Within HISS, PtCa4 (space group Pm-3m, #221) is found to have an average volume per atom of 37 Å^3/atom.
Within PET-OMAD-S (machine-learned potential), Be2Si2N3Sb (space group C2, #5) is found to have an average volume per atom of 14 Å^3/atom.
Within MACE-MPA-0 (machine-learned potential), MgSrS2O8 (space group R-3, #148) (-1.5% biaxial strain in the (0001) plane) is found to have an average volume per atom of 12 Å^3/atom.
Within PET-MAD-S 1.6 (machine-learned potential), TlFrBr2 (space group R-3m, #166) is found to have an average volume per atom of 43 Å^3/atom.
CdCu2SiS2Se2 (space group Fmm2, #42) (at 1 GPa) was studied in PBEsol, where its average volume per atom equals 20 Å^3/atom.
Within r2SCAN, Li2Mg2SbBi (space group P4mm, #99) is found to have an average volume per atom of 25 Å^3/atom.
Within r2SCAN-L, WNbSiC3 (space group P3m1, #156) is found to have an average volume per atom of 12 Å^3/atom.
ordered ZnS0.4Se0.4Te0.2 (space group R3m, #160) was studied in r2SCAN+D3(BJ), where its average volume per atom equals 22 Å^3/atom.
Experimentally, LaVO4 (P21/c) has a volume of 13.90 Å³/atom (293 K, diffraction). Within PET-OMAD-S+D3(BJ) (machine-learned potential), tetragonal LaVO4 (space group I41/amd) is found to have an average volume per atom of 15 Å^3/atom.
In experiments on TiSrP2O8 (C2/c), the volume is 12.90 Å³/atom (293 K, diffraction). TiSrP2O8 (space group C2/m, #12) was studied in r2SCAN+D3(BJ), where its average volume per atom equals 13 Å^3/atom.
Ba3SrO3 (space group R3m) was studied in MACE-MPA-0+D3(BJ) (machine-learned potential), where its average volume per atom equals 30 Å^3/atom.
CsKPt3Se4 (space group Fmm2) was studied in PBEsol, where its average volume per atom equals 28 Å^3/atom.
Within MS-PBEl, GaVO4 (space group I41/amd) (at 6 GPa) is found to have an average volume per atom of 11 Å^3/atom.
CoSi2Al6 (space group P-62m) was studied in BEEF-vdW, where its average volume per atom equals 15 Å^3/atom.
MgSe (space group Cmc21, #36) was studied in PET-OMAD-S (machine-learned potential), where its average volume per atom equals 26 Å^3/atom.
Experimentally, ScN (Fm-3m) has a volume of 11.46 Å³/atom (diffraction). B1 ScN was studied in LDA, where its average volume per atom equals 11 Å^3/atom.